Simulation summary

| crystal | symmetry | case | lab value | functional | result |
|---|---|---|---|---|---|
| Ti3In | Pmmn | - | - | r²SCAN | average volume per atom 18.2 Å^3/atom |
| trigonal GeSb4Te4 | P-3m1 | - | - | PBE | formation energy per atom -0.09 eV per atom |
| monoclinic AgPbI3 | C2/m | - | - | r2SCAN+rVV10 | theoretical min. direct gap 2.91 eV |
| Cs2PoTeO6 | Fm-3m | - | - | r2SCAN+rVV10 | formation energy per atom -1.34 eV per atom |
| triclinic Fe3Al2Ge3 | P-1 | - | - | HSE06 | theoretical min. direct gap 0.43 eV |
| rhombohedral NaBiSe2 | R-3m | - | - | HSE06 | theoretical min. direct gap 1.83 eV |
| O3-type NaCrO2 | - | - | - | r2SCAN+U | density 4.37 g/cc; ΔE vs. competing phases -164 meV/atom |
| rhombohedral Mg2CrNbO6 | R3 | - | - | HSE06 | theoretical band gap 4.10 eV |
| orthorhombic NaBa2O | Cmme | - | - | HSE06 | average volume per atom 45.2 Å^3/atom |
| ScNiPt6 | Fm-3m | - | - | r²SCAN | G-modulus 87.8 GPa; tensile modulus 234 GPa |
| TlAlTe2 | I4/mcm | - | - | r²SCAN | ΔE vs. competing phases -84 meV/atom |
| VMnSi4 | Cmmm | - | - | r²SCAN | average volume per atom 11.8 Å^3/atom |
| monoclinic RbCuBr4 | C2/c | - | - | r2SCAN+rVV10 | magnetization M 0.00 μ_B/atom |
| monoclinic Ga2S3 | C2/m | - | Ga2S3 (Cc): band gap = 3.2 eV | HSE06 | theoretical min. direct gap 1.64 eV |
| Heusler Pd2MnSn | - | - | - | r²SCAN | ΔE vs. competing phases -5 meV/atom; DOS at EF 0.38 per eV per atom |
| LiEuP | P63/mmc | - | - | r²SCAN | maximum local magnetic moment 6.84 Bohr magnetons; saturation magnetisation μ_0M_s 1.32 T; absolute value of the spin polarization at EF 100 %; energy change from FM to the most stable non-FM ordering 18 meV per magnetic atom |
| orthorhombic TcCoNi | Pnma | - | - | PBEsol | formation energy per atom -0.05 eV per atom |
| orthorhombic CsFeO2 | Pca21 | - | CsFeO2 (Pbca): ordered moment = 3.9 μB (for Fe, neutron powder diffraction) | r2SCAN+U | maximum local magnetic moment 3.67 Bohr magnetons; saturation magnetisation μ_0M_s 0.00 T; energy change from FM to the most stable non-FM ordering -346 meV per magnetic atom |
| cubic SnO2 | Pa-3 | - | SnO2 (rutile, P42/mnm): band gap = 3.7 eV | HSE06 | theoretical band gap 2.68 eV |
| Lu2HfO5 | C2/c | - | - | PBE | average volume per atom 13.9 Å^3/atom |
| monoclinic InTaS3I | P2 | spin-unpolarized | - | r2SCAN+rVV10 | formation energy per atom -0.84 eV per atom |
| CsPO3 | Cmc21 | - | - | PBE | magnetization M 0.00 μ_B/atom |
| Ca2IrSi2 | C2/m | - | - | r²SCAN | formation energy per atom -0.77 eV per atom |
| Cs2RbHgF5 | Pmm2 | - | - | PBEsol | formation energy per atom -2.28 eV per atom |